Calculated properties

CrSe2 [P-3m1] (-3% biaxial strain in the (0001) plane) was studied in r2SCAN, where its computed bandgap energy equals 0.00 eV. Experiment gives CrSe2 (1H (trigonal prismatic) monolayer, P63/mmc) a band gap of 0.75 eV (monolayer, film, nanostructure, scanning tunneling spectroscopy).
Within r2SCAN, ordered Sn0.5Si0.5O2 [C2] (remark: doubtful) is found to have an orientationally averaged effective hole mass (harmonic average) of 6.628 m_e.
HfZrO4 [Pmn21] (at 2 GPa) was studied in PBEsol (remark: doubtful), where its electron band mass equals 0.85 m_e.
SnSi2 [I4/mmm] was studied in GFN1-xTB (tight binding), where its volume per atom equals 16.7 Å³ per atom.
Within PBEsol, As2 Pd2 Sr1 [I4/mmm] is found to have a D(E) averaged from about 0.2 eV below to about 0.2 eV above E_F of 0.383 states/eV per atom.
Fe1 O4 V1 [Cmmm] was studied in SevenNet-0 (machine-learned potential), where its lowest zone-center optical phonon frequency (negative if imaginary) equals -228.0 cm-1.
Within PET-OMat-S (machine-learned potential), Cu3 F7 Na1 [C2/c] is found to have a volume per atom of 12.5 Å³ per atom. As measured, it has a volume of 12.06 Å³/atom (diffraction).
Within HSE06@PBE, Ge1 Hf1 N8 Si4 [Pm] is found to have a computed bandgap energy of 4.25 eV.